DFT results

Cu3PtO4 [P2/c] by r2SCAN → largest atom-resolved magnetic moment 0.59 Bohr magnetons, magnetisation μ0M 0.00 T, ferromagnetic stabilization energy relative to the lowest competing magnetic order -25 meV per magnetic atom
KAuF6 [R-3m] by r2SCAN → volume 15.1 Å^3/atom [experimental value: volume 14.83 Å³/atom (diffraction)]
RbCo2GeO6 [P312] by r²SCAN+rVV10 → shear modulus μ 38 GPa, E 99 GPa
Li5AlO4 [P-4m2] by HSE06 → computed Eg 6.84 eV